DFT results

cubic zirconia
functional: WC
calculated direct band gap: 3.758 eV
experiment: ZrO2 (monoclinic, P21/c): smallest direct gap 5.3 eV (electron energy loss spectroscopy)

cubic lanthanum stannate (space group Fd-3m)
functional: GGA-PBEsol
calculated direct band gap: 2.845 eV
experiment: band gap 4.3 eV (pyrochlore)

rhombohedral MgCa4Te5 (space group R-3m)
functional: LAK
calculated direct band gap: 2.918 eV

cubic SnMg6O8 (space group Fm-3m), +1.5% biaxial strain parallel to (001), zero out-of-plane strain
functional: HSE
calculated direct band gap: 5.360 eV
ΔE vs. the undeformed cell: 4.347 meV per atom
avg. in-plane stress (+ = tension): 4.521 GPa

C2H8ClNOPb (space group P-1)
functional: evGW0@PBEsol
calculated direct band gap: 4.785 eV

tetragonal Ca4SbS2Cl (space group I4/mmm)
functional: HSE
calculated direct band gap: 2.061 eV
shear modulus (VRH average): 30.48 GPa
Young's modulus (Voigt–Reuss–Hill average): 74.68 GPa
C11: 104.8 GPa
C12: 18.82 GPa
C13: 18.68 GPa

AlN (space group F-43m), at 3 GPa
functional: DD-PBE0
calculated direct band gap: 6.162 eV
experiment: AlN (F-43m): smallest direct gap 5.93 eV (film, spectroscopic ellipsometry)

alpha-tellurium dioxide (space group P41212), +3% biaxial strain parallel to (001), zero out-of-plane strain
functional: SCAN+rVV10
calculated direct band gap: 3.227 eV
experiment: unstrained TeO2 (alpha-TeO2 (paratellurite), P41212): smallest direct gap 3.79 eV (powder, diffuse reflectance spectroscopy)

Au2Bi2O2SSe (space group P4mm)
functional: evGW0@r²SCAN
calculated direct band gap: 0.904 eV

tetragonal platinum(II) sulfide (space group P42/m), strained +2.25% in shear between [100] and [001]
functional: HSE
calculated direct band gap: 1.368 eV
ΔE vs. the undeformed cell: 1.354 meV per atom
τ_shear: 1.133 GPa
experiment: unstrained PtS (tetragonal, B17, P42/mmc): optical gap 0.8 eV (polycrystal)

Al2AgAuO4 (space group P-6m2)
functional: HSE
calculated direct band gap: 2.693 eV

spinel silver molybdate
functional: PBE0
calculated direct band gap: 4.367 eV
experiment: optical gap 3.38 eV (the highest of five samples, the lowest being 3.30 eV, at an unstated temperature, by diffuse reflectance, on a powder)